Calculations on In4Sb3Se in #25 with DFT (PBEsol) yield an elastic Debye temperature θ_D of 146.8 K. With DFT (PBEsol), we obtain for Y2SrO4 in #63 an elastic Debye temperature θ_D of 460.3 K. In the lab, Y2SrO4 (Pnma) shows a Debye temperature of 471 K (polycrystal, 99% dense, from elastic constants, from ultrasonic speeds of sound). With DFT (PBEsol), we obtain for CdNaRbSe2 in #119 an elastic Debye temperature θ_D of 160.3 K. With HSEsol, we obtain for Cs3FrCl4 in #65 an elastic Debye temperature θ_D of 126.9 K. Calculations on Ta5NbC6 in P-62m with DFT (PBEsol) yield an elastic Debye temperature θ_D of 379.9 K. Calculations on PbSn3S3Se in #8 with DFT (PBEsol) yield an elastic Debye temperature θ_D of 254.7 K. With DFT (PBEsol), we obtain for LiIn3As2Te2 in P-4m2 an elastic Debye temperature θ_D of 184.7 K. Calculations on ZnSr5O6 in #12 with DFT (PBEsol) yield an elastic Debye temperature θ_D of 395.3 K. With DFT (PBEsol), we obtain for MoNbCN in #160 an elastic Debye temperature θ_D of 490.0 K. Calculations on Cs2HgSiSe4 in I-42m with DFT (PBEsol) yield an elastic Debye temperature θ_D of 133.2 K. With PET-OMAD-S (machine-learned potential), we obtain for ordered Sn0.25Si0.75 in #63 an elastic Debye temperature θ_D of 363.5 K. With DFT (PBEsol), we obtain for IrZrGe in #187 an elastic Debye temperature θ_D of 359.9 K. As measured, IrZrGe (Pnma) has a Debye temperature of 374 K (polycrystal, calorimetric, T^3 term of low-temperature specific heat). With hybrid DFT (HSE06), we obtain for CdMnV in #107 an elastic Debye temperature θ_D of 447.1 K. Calculations on SnCdBeSiP4 in #82 with PET-OMat-S (machine-learned potential) yield an elastic Debye temperature θ_D of 392.3 K. Calculations on ordered CuAlTe1.5Se0.5 in #5 with PET-MAD-S 1.6 (machine-learned potential) yield an elastic Debye temperature θ_D of 245.0 K. With DFT (PBEsol), we obtain for Ca2H2O2ClBr in P3m1 an elastic Debye temperature θ_D of 343.6 K. Calculations on CrMgBa2O6 in #225 with DFT (PBEsol) yield an elastic Debye temperature θ_D of 523.3 K. With DFT-LDA, we obtain for SnHgCs2Te4 in #121 an elastic Debye temperature θ_D of 124.0 K. With DFT (PBEsol), we obtain for LaLiTe2 in #166 an elastic Debye temperature θ_D of 185.2 K. With DFT (PBEsol), we obtain for CoFe7N2 in #139 an elastic Debye temperature θ_D of 538.2 K. Calculations on ordered Si0.5Ge0.125Sn0.375 in #38 with DFT (PBEsol) yield an elastic Debye temperature θ_D of 323.2 K. With DFT (PBEsol), we obtain for Zn5CdS5Se in #156 an elastic Debye temperature θ_D of 308.4 K. Calculations on Cd5PbS6 in #146 with DFT (PBEsol) yield an elastic Debye temperature θ_D of 170.8 K. Calculations on HfRuPdGa in I-4m2 with DFT (PBEsol) yield an elastic Debye temperature θ_D of 328.1 K. Calculations on GaAlNP in Pmn21 with DFT (r2SCAN) yield an elastic Debye temperature θ_D of 552.6 K. With DFT (PBEsol), we obtain for BaSrMg in F-43m an elastic Debye temperature θ_D of 103.0 K. Calculations on KGeP in R3m with SG4 yield an elastic Debye temperature θ_D of 328.4 K. With DFT (PBEsol), we obtain for Lu2Ba3Se6 in #139 an elastic Debye temperature θ_D of 172.6 K. With hybrid DFT (HSE06), we obtain for RuNbZr in #107 an elastic Debye temperature θ_D of 425.7 K. Calculations on Zr2Pt2GeSi in R3m with DFT (PBEsol) yield an elastic Debye temperature θ_D of 324.7 K. With DFT (PBEsol), we obtain for InCuSrS3 in #63 an elastic Debye temperature θ_D of 244.2 K. Calculations on YInCO in R-3m with HSE12 yield an elastic Debye temperature θ_D of 484.1 K.